Simulation summary

1. α-silver gallate, bismuth substituting for silver, 1 out of 13: LDA calculated widest gap near the Fermi level 0.718 eV, calculated gap between filled and empty levels 0.000 eV; vs lab value: undoped AgGaO2 (R-3m): optical gap 2.4 eV (powder, optical onset)
2. Hg3Zn5S7Se (P3m1), neutral Zn vacancy (site 5 of 5), 48-atom cell: PBEsol (remark: doubtful: the moment doesn't fit the electron count, so bands are partly filled on this k-mesh) calculated widest gap near the Fermi level 0.566 eV, calculated gap between filled and empty levels 0.000 eV
3. chalcopyrite AgInSe2 (I-42d), Na substituting for Ag, 1 in 8: evGW@r²SCAN calculated widest gap near the Fermi level 0.716 eV, calculated gap between filled and empty levels 0.716 eV; vs lab value: undoped AgInSe2 (chalcopyrite, I-42d): band gap 1.24 eV (300 K)
4. RhKTe₂ (P3̄m1, #164), iridium substituting for rhodium, 1 out of 9: HISS calculated widest gap near the Fermi level 1.234 eV, calculated gap between filled and empty levels 1.234 eV
5. cubic monocalcium silicate perovskite (Pm3̄m, #221), rhodium substituting for silicon, 1 out of 8: PBEsol calculated widest gap near the Fermi level 2.129 eV, calculated gap between filled and empty levels 0.000 eV
6. CuNaClI (P3m1, #156), neutral chlorine-on-iodine antisite defect, simulation box of 36 atoms: DD-RSH-CAM calculated widest gap near the Fermi level 4.763 eV, calculated gap between filled and empty levels 4.763 eV
7. AlInCu₂O₄ (Pmma, #51), magnesium substituting for copper (site 1 of 2), 1 out of 8: HSE06 (remark: doubtful: a missing or small moment may come from starting with too little spin, or none) calculated widest gap near the Fermi level 1.696 eV, calculated gap between filled and empty levels 0.000 eV
8. LiZn2AlO4 (I-42m): rev-vdW-DF2 calculated widest gap near the Fermi level 2.575 eV, calculated gap between filled and empty levels 2.575 eV
9. Cs3MoO3F3 (R3), S substituting for O, 1 in 9: B3LYP calculated widest gap near the Fermi level 3.918 eV, calculated gap between filled and empty levels 3.918 eV
10. In₅RbS₈ (C2/m, #12): HISS+SOC calculated widest gap near the Fermi level 2.829 eV, calculated gap between filled and empty levels 2.829 eV
11. AgMoFr₂Br₆ (Fm3̄m, #225), rubidium substituting for francium, 1 out of 8: revM11 calculated widest gap near the Fermi level 7.684 eV, calculated gap between filled and empty levels 7.684 eV, net spin moment of the cell 12 μB, largest spin moment on one atom 2.661 μB
12. WCl₂Br₂ (Immm, #71), neutral bromine vacancy (site 1 of 2), simulation box of 30 atoms: rev-vdW-DF2 (remark: doubtful) calculated widest gap near the Fermi level 0.755 eV
13. Ga₂PBi (I4̄2d, #122): HSE06 calculated widest gap near the Fermi level 0.444 eV, calculated gap between filled and empty levels 0.444 eV
14. Bi₂Si₃O₉ (P6₃/m, #176): r2SCAN calculated widest gap near the Fermi level 4.297 eV, calculated gap between filled and empty levels 4.297 eV
15. M-type lutetium orthotantalate, silver substituting for lutetium, 12.5% Ag doping: HSE06 calculated widest gap near the Fermi level 3.855 eV, calculated gap between filled and empty levels 1.535 eV
16. InScO₃ (R3, #146), neutral oxygen vacancy (site 1 of 2), simulation box of 40 atoms: DD-r²SCANH calculated widest gap near the Fermi level 3.697 eV, calculated gap between filled and empty levels 3.697 eV
17. ZnHgMgS₃ (C2, #5), gold substituting for mercury, 1 out of 5: GW (G0W0@r²SCAN) calculated widest gap near the Fermi level 0.990 eV
18. SnTl₂MgS₄ (I4̄2m, #121), gallium substituting for tin, 1 out of 4: LDA calculated widest gap near the Fermi level 0.651 eV, calculated gap between filled and empty levels 0.000 eV
19. Mo₃CsS₃ (P6₃/m, #176): CAM-B3LYP (remark: doubtful: the run may have ended in a false, metastable or unconverged electronic or spin state) calculated widest gap near the Fermi level 2.309 eV, calculated gap between filled and empty levels 2.309 eV
20. In4P3As (I212121): HSE06 calculated widest gap near the Fermi level 1.107 eV, calculated gap between filled and empty levels 1.107 eV
21. Pb₈S₄Se₃Te (P1̄, #2), neutral selenium-on-sulfur antisite defect (site 2 of 2), simulation box of 32 atoms: HSE06 calculated widest gap near the Fermi level 0.834 eV, calculated gap between filled and empty levels 0.834 eV
22. tetragonal lanthanum orthovanadate (I4₁/amd, #141), sodium substituting for vanadium, 1 out of 6: DD-r²SCANH calculated widest gap near the Fermi level 3.830 eV, calculated gap between filled and empty levels 3.830 eV, net spin moment of the cell 2 μB, largest spin moment on one atom 0.650 μB; vs lab value: undoped LaVO4 (monoclinic monazite, P21/c): band gap 3.5 eV (powder)
23. Al₃In₂Sc₃N₈ (R3m, #160), cadmium substituting for indium (site 2 of 2), 25% Cd doping: optB86b-vdW (remark: doubtful) calculated widest gap near the Fermi level 0.266 eV
24. Cs₃TeO₃F₃ (R3, #146), sulfur substituting for fluorine, 1 out of 9: HSE06 calculated widest gap near the Fermi level 2.077 eV, calculated gap between filled and empty levels 2.077 eV, net spin moment of the cell 1 μB, largest spin moment on one atom 0.466 μB